Q: What does rVV10 give for Bi substituting for Te (next to 3 W) in ordered W0.5Mo0.5Te2 (space group P-6m2, hexagonal) (1 of 16 replaced)?
A: The lattice parameter along the a axis is 3.590 angstrom, the lattice parameter c is 14.31 angstrom, the mean dopant-site bond length (CN = 3) is 2.918 angstrom and the relative change in volume per atom is -0.002 %.

Task: estimate the DFT (PBEsol) result for a neutral N vacancy (site 4 of 8) in Mg3ZnSi4N8 (space group P1) (32-atom cell, from the pure elements).
Answer: E_form 5.5 eV

Task: estimate the vdW-DF-cx result for a two-dimensional (2D) nanosheet of boron nitride (BN) (space group P-6m2, hexagonal) (1-layer slab).
Answer: energy of cleavage 0.6 J/m²

Q: What does WC give for the (110) surface of chalcopyrite CuGaS2 (space group I-42d) (7.5 Å film)?
A: The valence band maximum below the vacuum level is 5.4 eV.

Q: What does DFT (PBEsol) give for the (11-20) surface of InGa4Sb5 (space group R3m) (6.7 Å film) (remark: doubtful: it includes the strain energy of another functional's geometry)?
A: The surface energy is 0.5 J/m².

When SiO2 (amorphous) is measured, the electron affinity is 0.9 eV (298 K).
Task: estimate the revPBE result for α-quartz silicon dioxide(0001) surface (slab thickness = 9.1 Å).
Answer: CBM depth below vacuum 4.3 eV

Task: estimate the DFT (PBE) result for WTiC2(11-20) surface (space group R-3m, rhombohedral) (slab thickness = 4.6 Å).
Answer: D(E) averaged from about 0.2 eV below to about 0.2 eV above EF 0.499 states/eV per atom

Q: What does DFT (PBE) give for Mg3SSe2(11-20) surface (space group P3m1, trigonal) (slab thickness = 6.2 Å)?
A: The calculated band gap Eg is 2.7 eV.

Q: What does DFT (PBEsol) give for a neutral Ba vacancy defect in Ba2TiSnO6 (space group Amm2, orthorhombic) (vs. pure elements, 30 atoms/cell)?
A: The E_form is 9.0 eV.

Task: estimate the rev-vdW-DF2 result for SiGe3P4Br4 (space group C2, monoclinic).
Answer: calculated band gap Eg 0.3 eV

Task: estimate the PET-MAD-S 1.6 (machine-learned potential) result for Zn2SnSiN4 (space group Pc).
Answer: arithmetic mean of the Voigt and Reuss shear moduli 89.87 GPa, isotropic Young's modulus in the Voigt–Reuss–Hill (VRH) scheme 229.3 GPa and highest Gamma-point phonon wavenumber of the calculated cell 833.4 cm^-1

Task: estimate the rSCAN result for Pb substituting for Ge (next to 6 Co and 3 Ti) in Ti3Co3Ge2Si (space group P3, trigonal) (1 of 6 replaced).
Answer: D(E) averaged from about 0.4 eV below to about 0.4 eV above EF 0.668 states/eV per atom

Task: estimate the HSE06@PBE result for ordered Ga0.5Al0.5P(1 0 0) surface (space group P-4m2, tetragonal) (slab thickness = 13.6 Å).
Answer: valence band maximum below the vacuum level 6.0 eV

Q: What does DFT (r2SCAN) give for a neutral C vacancy in Nb2AlC MAX phase (space group P63/mmc) (32-atom cell, from the pure elements)?
A: The E_form is 2.6 eV.

Q: What does PET-OMat-S (machine-learned potential) give for GaSbP2 (space group Ima2, orthorhombic)?
A: The average volume per atom is 23 Å³ per atom.

Q: What does DFT (PBEsol) give for CoPd3 (space group Pm-3m)?
A: The average volume per atom is 14 Å³ per atom.

Q: What does DFT (PBEsol) give for SnCa2ZnHf4O12 (space group Immm, orthorhombic)?
A: The formation energy from the elements is -3.0 eV atom⁻¹.

Task: estimate the DFT (PBE) result for the (11-20) surface of lithium bismuthate (LiBiO3) (space group R-3c, rhombohedral) (slab thickness = 8.2 Å).
Answer: valence band maximum below the vacuum level 7.2 eV

Task: estimate the DFT (LDA) result for the (11-20) surface of MgCdTe2 (space group P3m1) (4.5 Å film).
Answer: valence band maximum below the vacuum level 6.0 eV

Q: What does r²SCAN+D3(BJ) give for a two-dimensional (2D) nanosheet of α-zirconium nitride bromide (2-layer)?
A: The calculated band gap Eg is 2.2 eV.

Task: estimate the EAM (force field) result for CoNi3Pd4 (space group R-3m, rhombohedral).
Answer: Debye temperature from elastic constants 319.4 K

Q: What does DFT (PBEsol) give for ordered Hf0.75Ti0.25N (space group Pm-3m, cubic)?
A: The ρ is 12.09 g cm⁻³, the mean nearest-neighbour (NN) spacing is 2.222 angstrom, the lattice parameter along the a axis is 4.444 angstrom, the average distance d_avg from Hf to the 6 nearest atoms is 2.222 angstrom and the average distance d_avg from Ti to the 6 nearest atoms is 2.222 angstrom.

Task: estimate the DFT (r2SCAN) result for S substituting for F in Ta2F (space group Fmmm, orthorhombic) (1 of 12 replaced).
Answer: substitutional energy 2.0 eV

When Ti2Ga (P63/mmc) is measured, the formation enthalpy is -117 kJ/mol (powder, 298 K, direct synthesis calorimetry).
Task: estimate the DFT (PBEsol) result for Ti2Ga (space group P63/mmc, hexagonal).
Answer: formation energy from the elements -0.4 eV atom⁻¹

Task: estimate the HSE06@PBE result for a neutral O vacancy defect in gahnite (zinc aluminate) (simulation box of 28 atoms).
Answer: calculated width of the largest electronic gap close to EF 3.578 eV and calculated highest occupied to lowest unoccupied eigenvalue gap 3.578 eV

Q: What does revPBE give for K4BrCl3 (space group Im-3m)?
A: The effective mass of electrons is 0.39 m₀.

Q: What does PET-MAD-S 1.6 (machine-learned potential) give for the (100) surface of AgCuO (space group P4322) (8.8 Å film)?
A: The surface energy is 0.9 J/m².

Q: What does DFT (PBE) give for Ru2Si(0 0 1) surface (space group Pnma, orthorhombic) (slab thickness = 14.8 Å) (remark: doubtful: it includes the strain energy of another functional's geometry)?
A: The surface energy is 2.5 J/m².

Task: estimate the DFT (PBE) result for face-centered cubic palladium(1 1 1) surface (slab thickness = 11.4 Å).
Answer: mean nearest-neighbour (NN) spacing 2.782 angstrom, distance between the top and bottom atomic planes of the slab 9.093 angstrom and shortest nearest-neighbor distance 2.778 angstrom

Task: estimate the DFT (PBE) result for Ce2ZrO6 (space group P-3m1, trigonal).
Answer: calculated band gap Eg 1.7 eV

Q: What does DFT (PBE) give for the (11-20) surface of L11 PtCo (space group R-3m) (6.8 Å film)?
A: The surface energy is 2.0 J/m².

Q: What does DFT (PBE) give for zinc-blende gallium(III) arsenide(1 1 0) surface (space group F-43m, cubic) (slab thickness = 10.2 Å)?
A: The mean nearest-neighbour (NN) spacing is 2.482 angstrom, the distance between the top and bottom atomic planes of the slab is 8.626 angstrom and the shortest nearest-neighbor distance is 2.463 angstrom.